* YAl2 in Fd-3m, at 2 GPa: LAK computed bandgap 0.0 eV; vs measured: YAl2 (Fd-3m) at ambient pressure: band gap 0 eV (a metal, no gap)
* NaLiNb2O6 (sodium lithium niobium oxide) in R3, #146, +0.75% shear strain between [0001] and [11-20]: DFT (PBEsol) harmonic average of the effective mass of holes over crystal directions 2.646 mₑ, strain energy Es 0.093 meV per atom, shear stress τ 0.344 GPa
* wurtzite CdSe, +1.5% uniaxial strain along [11-20]: Stillinger-Weber (force field) (remark: without LO-TO splitting) highest-frequency Γ mode without LO–TO splitting 258 cm-1
* MoSTe in Cm: GW (G0W0 from PBEsol) computed bandgap 1.0 eV
* wurtzite GaP in P63mc, +5.4% shear strain between [0001] and [11-20]: DFT (PBEsol) (remark: doubtful) average high-frequency dielectric constant 10.47, directionally averaged long-wavelength refractive index 3.236; vs measured: unstrained GaP (F-43m): electronic permittivity 9.1 (optical dielectric constant); unstrained GaP (zinc blende, F-43m): refractive index 3.452 (at 545 nm)
* In3AlGa2P6 in P31m, +1% biaxial strain in the (0001) plane: GFN1-xTB (tight binding) volume per atom 24 Å³/atom
* MnPTe3, sheet: DFT (PBEsol) DOS near EF (about ±0.2 eV) 0.729 states/eV per atom, spin polarization P close to the Fermi level -43.95 %, maximum site-projected spin moment 1.703 μB
* Sr2HfRuO6 (strontium hafnium ruthenium oxide) in I4/m, #87, -1% biaxial strain in the (100) plane: DFT (PBEsol) computed bandgap 0.0 eV
* K4Cl3Br in R-3m, #166, +3% biaxial strain in the (0001) plane: WC harmonic average of the effective mass of holes over crystal directions 2.400 mₑ
* Pb2BiTaO6 in Pmna: vdW-DF-C09 isotropic shear modulus μ (Hill approximation) 44.78 GPa, E_VRH 119.7 GPa, Poisson's ratio from the Hill-averaged bulk and shear moduli 0.337, longitudinal wave velocity of the polycrystalline aggregate 4.306 km s⁻¹, polycrystalline transverse sound velocity 2.137 km s⁻¹, Debye temperature ΘD from the average sound velocity 288.0 K
* Ti2S2SeTe in P3m1, on the lattice of Mo2S2SeTe: rev-vdW-DF2 DOS near EF (about ±0.2 eV) 0.721 states/eV per atom
* theta-Al2O3, +2% biaxial strain in the (001) plane, other dimensions held: rigid-ion Morse (force field) strain energy Es 10.26 meV per atom, mean in-plane stress σ∥ (positive = tensile) 8.925 GPa
* CrN in I4/mmm, +1.2% biaxial strain in the (001) plane: DFT-LDA cell length a 2.878 Å, unit-cell edge length c 3.995 Å, density 6.625 g/cm3, avg. NN distance rNN 1.997 Å, distance from nitrogen to the closest atom in its first coordination shell 1.997 Å, d_max from N to its first coordination shell 2.035 Å; vs measured: unstrained CrN (NaCl type, Fm-3m): density 6.1 g/cm³ (X-ray density, X-ray powder diffraction)
* AuTlO2 (gold thallium oxide) in P4mm, #99: DFT-LDA volume per atom 14 Å³/atom
* Pt2Si3 (platinum silicide) in P63/mmc, #194, -0.75% biaxial strain in the (0001) plane: MACE-MPA-0 (machine-learned potential) (remark: without LO-TO splitting) highest-frequency Γ mode without LO–TO splitting 333 cm-1
* NaAgCl2 (sodium silver chloride) in P-3m1, #164, -2.25% biaxial strain in the (0001) plane: DFT (PBEsol) computed bandgap 1.5 eV
* GeSi2C2Sn in Imm2, #44: r2SCAN meta-GGA enthalpy of formation 0.2 eV/atom
* PrVSi3 (praseodymium vanadium silicide) in P63/mmc, #194: DFT (PBE) volume per atom 18 Å³/atom
* CoPd3Si4 (cobalt palladium silicide) in Pm, #6, -2.4% biaxial strain in the (001) plane: DFT (PBE) N(EF) 0.283 states/eV per atom
* GaAlP2 in P3m1, at 2 GPa: MS2 minimum optical phonon frequency ω_min at the Γ point (imaginary modes negative) 89.22 cm-1
* SiGe in Cc, #9: GFN1-xTB (tight binding) volume per atom 23 Å³/atom
* BP in P-6m2: DFT (PBE) density 3.329 g/cm3, avg. NN distance rNN 2.188 Å, cell length a 2.999 Å, unit-cell edge length c 2.676 Å, minimum pair distance r_min around B sites 2.188 Å; vs measured: BP (sphalerite, F-43m): density 2.97 g/cm³ (theoretical (X-ray) density)
* Sr3FeN3 (strontium iron nitride) in P63/m, #176: DFT (PBEsol) net magnetic moment μ 0.0 μ_B/atom
* MnFe2F9 (manganese iron fluoride) in C2/m, #12: r2SCAN meta-GGA maximum site-projected spin moment 4.320 μB